Simulation summary

| compound | space group | case | lab value | theory | result |
|---|---|---|---|---|---|
| gamma-gallium selenide | - | 2D sheet, 2 ML | GaSe (P-6m2): ionisation energy 5.4 eV (ultraviolet photoemission in ultrahigh vacuum) | r²SCAN | ionization potential 5.72 eV |
| Ti2NiSn | Ama2 | (100) surface, 4.6 Å film | - | r²SCAN | surface energy 1.36 J/m² |